Simulation summary

crystal & space group & case & observed & theory & V/N [Å³/atom] \\
\hline
HfWN$_2$ & P$\bar{6}$m2, No. 187 & - & - & r²SCAN & 11.0 \\
α-quartz silicon dioxide & P3$_1$21, No. 152 & at 10 GPa & SiO2 (P3121) at ambient pressure: volume = 12.58 Å³/atom (diffraction) & non-SCC DFTB (tight binding) & 10.2 \\
MgSc$_2$O$_4$ & I4/mmm, No. 139 & - & - & PBEsol & 10.7 \\
Ta$_2$MoCo$_9$ & R3m, No. 160 & +1.6% equibiaxial strain in (0001) & - & PBEsol & 11.6 \\
Sc5In2N7 & I4/mmm & -1.5% biaxial strain in the (001) plane & - & PBEsol & 11.4 \\
Ga$_2$Al$_2$GeO$_8$ & C2/m, No. 12 & at 6 GPa & - & PET-OMAD-S (machine-learned potential) & 9.9 \\
MgPbS$_2$ & R3m, No. 160 & - & - & PET-MAD-S 1.6 (machine-learned potential) & 28.3 \\
NbW & P4/nmm, No. 129 & - & - & r²SCAN & 16.9 \\
sodium hexafluoroarsenate (NaAsF$_6$) & Fm$\bar{3}$m, No. 225 & - & - & MACE-MPA-0 (machine-learned potential) & 17.4 \\
rutile hafnium dioxide & - & - & HfO2 (P21/c): volume = 11.53 Å³/atom (diffraction) & PBEsol & 12.2 \\
KCoF3 & P4/mmm & +0.8% uniaxial strain along [110] & unstrained KCoF3 (Pm-3m): volume = 13.49 Å³/atom (diffraction) & PBEsol & 13.0 \\
Dy$_2$Ni$_3$Si$_6$ & Cmmm, No. 65 & - & - & PBE & 16.0 \\
cubic perovskite lanthanum cobalt oxide & - & at 3 GPa & LaCoO3 (Pm-3m) at ambient pressure: volume = 11.15 Å³/atom (diffraction) & PET-OMat-S (machine-learned potential) & 11.1 \\
GaVC2 & P3m1 & +2.4% biaxial strain in the (0001) plane & - & PET-MAD-S 1.6 (machine-learned potential) & 12.2 \\
Ta$_3$Mo$_2$ & Fmmm, No. 69 & - & - & TPSS & 16.9 \\
tungsten mononitride (WN) & P6$_3$mc, No. 186 & - & WN (P-6m2): volume = 10.23 Å³/atom (diffraction) & r2SCAN+SOC & 11.7 \\
K$_2$TaNbO$_6$ & P4/mmm, No. 123 & at 10 GPa & - & PBE & 12.4 \\
Cs$_3$RbCl$_4$ & Cmmm, No. 65 & uniaxially strained by +1% along [010] & - & PET-OMat-S (machine-learned potential) & 36.3 \\
Cu$_2$GaAlSe$_4$ & I$\bar{4}$, No. 82 & uniaxially strained by +3% along [100] & - & PET-OMAD-S (machine-learned potential) & 21.5 \\
YScAlN$_3$ & Cm, No. 8 & uniaxially strained by +3% along [010] & - & r²SCAN & 11.6 \\
Hf$_3$ZrC$_3$As & Pmmm, No. 47 & - & - & r²SCAN & 14.4 \\
CdZrH$_6$ & R$\bar{3}$m, No. 166 & - & - & PBEsol & 7.4 \\
CuPt-type InAlP$_2$ & - & - & - & PBE & 23.5 \\
Hf$_3$Co$_2$Si$_3$ & Cmcm, No. 63 & -1% equibiaxial strain in (001) & - & PET-MAD-S 1.6 (machine-learned potential) & 14.7 \\
nickel (Ni) & - & - & volume = 10.94 Å³/atom (293 K, diffraction) & r²SCAN & 10.5 \\
PZT 50/50 (Pb$_2$ZrTiO$_6$) & P4mm, No. 99 & - & - & LDA & 13.0 \\
Pb$_4$HfZrSn$_2$O$_{12}$ & Amm2, No. 38 & +1% equibiaxial strain in (100) & - & PET-OMAD-S (machine-learned potential) & 14.2 \\
In$_5$Ga$_3$S$_8$ & P3m1, No. 156 & - & - & rev-vdW-DF2 & 24.7 \\
ZnSnAs2 & P3m1 & - & ZnSnAs2 (I-42d): volume = 25.04 Å³/atom (diffraction) & PBE+D3(BJ) & 25.6 \\
TaTi$_3$Si$_4$ & Pmmm, No. 47 & - & - & PBEsol & 14.5 \\
half-Heusler LiAuSb & - & uniaxially strained by -1.5% along [110] & - & PBE & 22.1 \\
CdZn$_3$O$_4$ & Cm, No. 8 & - & - & PBEsol+D3 & 12.7 \\